{"compound": "MgZn2SSe2", "space_group": "Cm, #8", "method": "PET-MAD-S 1.6 (machine-learned potential)", "mean atomic volume [Å³ per atom]": 22.7}
{"compound": "ZrTaAu", "space_group": "P4/nmm, #129", "method": "SOGGA11", "mean atomic volume [Å³ per atom]": 19.5}
{"compound": "In3AlP3Sb", "space_group": "Pmm2, #25", "method": "HSE06", "mean atomic volume [Å³ per atom]": 26.4}
{"compound": "PtNO2F6", "space_group": "Cmmm, #65", "system": "at 3 gigapascals", "method": "rVV10", "mean atomic volume [Å³ per atom]": 11.9}
{"compound": "ZrIn3", "space_group": "I4/mmm, #139", "system": "(001) biaxial strain, ε = +1.2%", "method": "r2SCAN", "mean atomic volume [Å³ per atom]": 22.7}
{"compound": "Zn2SnSe2S2", "space_group": "C2, #5", "method": "HSE06", "mean atomic volume [Å³ per atom]": 24.6}
{"compound": "B1 yttrium(III) phosphide", "method": "LDA", "mean atomic volume [Å³ per atom]": 21.5, "expt.": "volume 22.57 Å³/atom (diffraction)"}
{"compound": "Al2B5N6P", "space_group": "R3m, #160", "system": "(0001) biaxial strain, ε = -1.5%", "method": "PET-OMat-S (machine-learned potential)", "mean atomic volume [Å³ per atom]": 7.9}
{"compound": "BC8 elemental silicon", "system": "(110) biaxial strain, ε = +1%", "method": "spline MEAM (force field)", "mean atomic volume [Å³ per atom]": 17.2, "expt.": "unstrained Si (Ia-3): volume 18.26 Å³/atom (diffraction)"}
{"compound": "PCl3 (phosphorus(III) chloride)", "space_group": "P63, #173", "system": "at 1.5 gigapascals", "method": "HSE06+D3", "mean atomic volume [Å³ per atom]": 27.0}
{"compound": "AuIrS2", "space_group": "R-3m, #166", "system": "[0001] axis strained uniaxially by +1%", "method": "r2SCAN-L", "mean atomic volume [Å³ per atom]": 19.6}
{"compound": "GdIr3Pt2", "space_group": "Cmmm", "method": "HISS", "mean atomic volume [Å³ per atom]": 17.2}
{"compound": "Ti2CoAl3", "space_group": "R-3m, #166", "system": "at 8 gigapascals", "method": "MS-PBEl", "mean atomic volume [Å³ per atom]": 14.0}
{"compound": "CuAlSnSe4", "space_group": "I-4", "system": "+1% biaxial strain in the (001) plane", "method": "LAK", "mean atomic volume [Å³ per atom]": 26.6}
{"compound": "W2GeP", "space_group": "Cmm2, #35", "method": "HSE06", "mean atomic volume [Å³ per atom]": 14.4}
{"compound": "SrMgPt2Ga4", "space_group": "Amm2, #38", "method": "r2SCAN", "mean atomic volume [Å³ per atom]": 18.9}
{"compound": "hexagonal close-packed platinum", "method": "optB86b-vdW", "mean atomic volume [Å³ per atom]": 15.5, "expt.": "Pt (Fm-3m): volume 15.08 Å³/atom (diffraction)"}
{"compound": "La2Zn2AlGa", "space_group": "Cm, #8", "method": "HSE12s", "mean atomic volume [Å³ per atom]": 23.3}
{"compound": "Hf6SeS5", "space_group": "P-62m, #189", "method": "PET-MAD-S 1.6 (machine-learned potential)", "mean atomic volume [Å³ per atom]": 17.3}
{"compound": "RuGa2", "space_group": "I4/mmm, #139", "method": "PBEsol", "mean atomic volume [Å³ per atom]": 13.9}
{"compound": "HfPt2In", "space_group": "P4/mmm, #123", "method": "PBEsol", "mean atomic volume [Å³ per atom]": 18.0}
{"compound": "chalcopyrite silver aluminium diselenide", "method": "MS2", "mean atomic volume [Å³ per atom]": 24.3, "expt.": "volume 23.83 Å³/atom (diffraction)"}
{"compound": "CoIrPt4", "space_group": "C2/m, #12", "method": "SOGGA11", "mean atomic volume [Å³ per atom]": 14.5}
{"compound": "Sc6In3PN2", "space_group": "C2/m, #12", "method": "PBEsol", "mean atomic volume [Å³ per atom]": 18.1}
{"compound": "Na2PbCl6 (sodium hexachloroplumbate(IV))", "space_group": "P-3m1, #164", "method": "PET-OMat-S (machine-learned potential)", "mean atomic volume [Å³ per atom]": 35.4}
{"compound": "TiNbSi", "space_group": "I4mm", "method": "MACE-MPA-0 (machine-learned potential)", "mean atomic volume [Å³ per atom]": 16.0}
{"compound": "Cd4HgSe5", "space_group": "I-4, #82", "method": "Stillinger-Weber (force field)", "mean atomic volume [Å³ per atom]": 27.8}
{"compound": "HgBiAs", "space_group": "P3m1, #156", "method": "HSE06", "mean atomic volume [Å³ per atom]": 29.4}
{"compound": "TlGaCl3F3", "space_group": "P1, #1", "method": "PBEsol", "mean atomic volume [Å³ per atom]": 19.0}
{"compound": "NaLaSe2", "space_group": "R-3m", "method": "PET-OMat-S (machine-learned potential)", "mean atomic volume [Å³ per atom]": 29.0}
{"compound": "SrAgPdSi2", "space_group": "I-4m2", "method": "LDA", "mean atomic volume [Å³ per atom]": 18.3}
{"compound": "Pt2PdAl", "space_group": "P4/mbm, #127", "method": "EAM (force field)", "remark": "doubtful", "mean atomic volume [Å³ per atom]": 14.9}